DFT results

| compound | space group | case | lab value | theory | result |
|---|---|---|---|---|---|
| tetragonal PbTiO3 | P4mm | -2.4% biaxial strain in the (100) plane | - | LDA | calculated bandgap 1.84 eV |
| BeZnSe$_{2}$ | P3m1 | - | - | PBEsol | density ρ 4.910 g/cm^3; mean NN distance 2.284 Å; a 3.798 Å; lattice constant c 6.290 Å; mean distance d$_{avg}$ of the 4 nearest atoms from the Be site 2.278 Å |
| LiTiIr2 | Fm-3m | - | - | PBEsol | density ρ 13.76 g/cm^3; mean NN distance 2.582 Å; a 5.964 Å; mean distance d$_{avg}$ of the 8 nearest atoms from the Ir site 2.582 Å |
| LuAlO$_{3}$ | R$\bar{3}$c | - | - | r2SCAN | formation energy -3.56 eV per atom |
| BaSr$_{2}$Ti$_{3}$O$_{9}$ | P4/mmm | - | - | PBE | calculated bandgap 1.89 eV |
| SrZrO$_{3}$ | Pm$\bar{3}$m | at 5 GPa | SrZrO3 (Pnma) at ambient pressure: bulk modulus 157 GPa (powder, quoted from McKnight et al. and Knight and Bull) | r2SCAN | B$_{0}$ 188 GPa |
| ZnPbS$_{2}$ | R$\bar{3}$m | - | - | WC | lowest zone-centre optic mode frequency (negative when imaginary) 78.14 cm^-1 |
| zinc blende NbN | - | - | - | MS2 | electronic DOS in a window of about ±0.2 eV centered on the Fermi energy 0.712 states/eV per atom; average Fermi velocity 3.700 10⁵ m/s |
| BAlAsSb | Pmm2 | uniaxial strain ε = +1.5% along [010] | - | LDA | electronic DOS in a window of about ±0.2 eV centered on the Fermi energy 0.045 states/eV per atom; strain energy E$_{s}$ 2.070 meV/atom; axial stress under uniaxial loading (tensile positive) 2.094 GPa |
| TiV$_{2}$NbSi$_{8}$ | Pmm2 | +2% (001) biaxial strain, out-of-plane dimension fixed | - | PBE | electronic DOS in a window of about ±0.4 eV centered on the Fermi energy 0.577 states/eV per atom; strain energy E$_{s}$ 12.89 meV/atom; avg. in-plane stress (+ = tension) 7.110 GPa |
| cubic SrTiO3 | Pm-3m | +2% biaxial strain in the (001) plane | unstrained SrTiO3 (Pm-3m): volume 11.85 Å³/atom (diffraction) | PBE | average volume per atom 12.6 Å³ per atom |
| InB3P4 | P-43m | - | - | PBEsol | B$_{0}$ 125 GPa |